First-principles data

GaBNP in P3m1, external pressure of 15 GPa by WC → volume 11 Å³/atom
AlTaO4 in P-4m2, at 3 GPa by DFT (PBEsol) → volume 10 Å³/atom; vs experimental value: AlTaO4 (C2/m) at ambient pressure: volume = 11.73 Å³/atom (diffraction)
ZrTi5N4O6 in Cm, -0.5% biaxial strain parallel to (001) by DFT (PBE) → volume 12 Å³/atom
W4S5Se3 in Pm, Pm order with 35% unlike pairs by PBE+D3(BJ) → volume 18 Å³/atom
hafnium titanium telluride HfTiTe4 in P-4m2 by DFT (PBE) → volume 29 Å³/atom
Sc2Sb2S3Te3 in Cm by DFT (PBEsol) → volume 27 Å³/atom
manganese zinc oxide MnZnO2 in P1 by CHGNet 0.3.0 (machine-learned potential) (remark: doubtful) → volume 13 Å³/atom
BVSi2 in R3m, at 2 GPa by PET-OMat-S (machine-learned potential) → volume 12 Å³/atom
Ge5SSeTe3 in Cm, uniaxial strain ∥ [010]: +2% by DFT (LDA) → volume 24 Å³/atom
ReSSe in P3m1 by optB88-vdW → volume 19 Å³/atom
zirconium platinum selenide Zr2Pt3Se10 in P-3m1 by PBE+D3(BJ) → volume 22 Å³/atom
TiGeO4 in Cmmm by PBEsol+U → volume 10 Å³/atom
TiSn in P-6m2 by DFT (PBE) → volume 29 Å³/atom
Ta-W compound TaW2 in Fmmm by DFT (PBEsol) → volume 16 Å³/atom
Hf3TiO8 in Amm2 by DFT (r2SCAN) → volume 11 Å³/atom
SrSi6N8 in Imm2, -1.5% uniaxial strain along [001] by PET-OMat-S (machine-learned potential) → volume 12 Å³/atom; vs experimental value: unstrained SrSi6N8 (Imm2): volume = 11.64 Å³/atom (diffraction)